First-principles data

Crystal & Symmetry & Case & experimental value & Method & Remark & ω$_{max}$(Γ) [cm⁻¹] \\
\hline
ScAuZnAl & F$\bar{4}$3m, #216 & - & - & HSE06 & without LO-TO splitting & 239 \\
NaGaSi & P63/mmc & - & - & SevenNet-l3i5 (machine-learned potential) & without LO-TO splitting & 370 \\
Ca$_{2}$AgAl$_{7}$ & P$\bar{4}$m2, #115 & - & - & GGA-PBEsol & without LO-TO splitting & 399 \\
B3 ZnO & - & -2.4% uniaxial strain along [001] & ZnO (P63mc): highest zone-centre phonon = 552 cm⁻¹ (the silent B1 mode, at 10 K, by inelastic neutron scattering, on a single crystal) & r²SCAN & without LO-TO splitting & 398 \\
Au$_{6}$AgPd & Cmmm, #65 & - & - & GGA-PBEsol & without LO-TO splitting & 171 \\
Ra$_{2}$AuInO$_{4}$ & P4/mmm, #123 & +1.5% biaxial strain in the (110) plane, other dimensions held & - & HSE06 & without LO-TO splitting & 607 \\
Ti$_{6}$SeO$_{5}$ & P$\bar{6}$2m, #189 & - & - & GFN1-xTB (tight binding) & without LO-TO splitting & 354 \\
MoW$_{3}$ & Immm, #71 & - & - & r²SCAN & without LO-TO splitting & 257 \\
Cd$_{3}$Hg$_{3}$Se$_{2}$Te$_{4}$ & Cm, #8 & +1.2% uniaxial strain along [010] & - & r²SCAN & without LO-TO splitting & 172 \\
TiC & P$\bar{6}$m2, #187 & - & - & GGA-PBEsol & without LO-TO splitting & 423 \\
LiCaRuGa$_{3}$ & R3m, #160 & +1.5% biaxial strain in the (0001) plane, other dimensions held & - & GGA-PBEsol & without LO-TO splitting & 346 \\
In2GaAlP4 & P3m1 & at 8 GPa & - & GGA-PBEsol & without LO-TO splitting & 479 \\
Rh$_{3}$Sn & Pm$\bar{3}$m, #221 & - & - & rev-vdW-DF2 & without LO-TO splitting & 215 \\
Cu$_{2}$TeF$_{6}$ & P$\bar{3}$1m, #162 & - & - & r²SCAN & without LO-TO splitting & 362 \\
TaMo4 & I4/m & - & - & CHGNet 0.3.0 (machine-learned potential) & without LO-TO splitting & 167 \\
Sc$_{2}$RhSn & P4/mmm, #123 & - & - & GGA-PBEsol & without LO-TO splitting & 250 \\
ZrGe$_{2}$ & P6$_{2}$22, #180 & - & - & GGA-PBEsol & without LO-TO splitting & 237 \\
MgZn$_{3}$TeSe$_{3}$ & Pm, #6 & - & - & PET-MAD-S 1.6 (machine-learned potential) & without LO-TO splitting & 306 \\
In$_{2}$BiSbSe$_{4}$ & P2/m, #10 & +0.8% biaxial strain in the (001) plane & - & r²SCAN & without LO-TO splitting & 135 \\
AuAsTe$_{4}$ & C2/m, #12 & at 4.5 GPa & - & GGA-PBEsol & without LO-TO splitting & 174 \\
BaSrCrTaO$_{6}$ & F$\bar{4}$3m, #216 & - & - & r²SCAN & not the ground state; without LO-TO splitting & 827 \\
In$_{2}$PAs & P3m1, #156 & -1.2% biaxial strain in the (0001) plane & - & SevenNet-0 (machine-learned potential) & without LO-TO splitting & 308 \\
Lu$_{3}$HfPd$_{4}$ & Cm, #8 & +0.8% uniaxial strain along [001] & - & PET-OMat-S (machine-learned potential) & without LO-TO splitting & 153 \\
Mo$_{3}$Co$_{2}$Ni & P$\bar{6}$m2, #187 & on the lattice of Mo3Ru2Ni & - & SevenNet-0 (machine-learned potential) & without LO-TO splitting & 218 \\
NiAs2 & C2/c & - & - & LDA & without LO-TO splitting & 334 \\
B$_{2}$NP & P3m1, #156 & - & - & r²SCAN & without LO-TO splitting & 970 \\
RbVCl$_{3}$ & P6$_{3}$/mmc, #194 & - & - & GGA-PBEsol & not the ground state; without LO-TO splitting & 335 \\
Zr2PbGeS6Se2 & Cm & +0.5% biaxial strain in the (100) plane & - & rVV10 & without LO-TO splitting & 494 \\
Zn$_{2}$Mg$_{2}$SeTe$_{3}$ & R3m, #160 & - & - & HSE06 & without LO-TO splitting & 290 \\
Cd$_{2}$Sn$_{2}$S$_{3}$Se & R3m, #160 & - & - & GGA-PBEsol & without LO-TO splitting & 236 \\
MgHfSiO$_{5}$ & Cc, #9 & - & - & r²SCAN+D3(BJ)-ATM & without LO-TO splitting & 1002 \\
Sc2HfLi & P4/mmm & - & - & HSE06 & without LO-TO splitting & 319 \\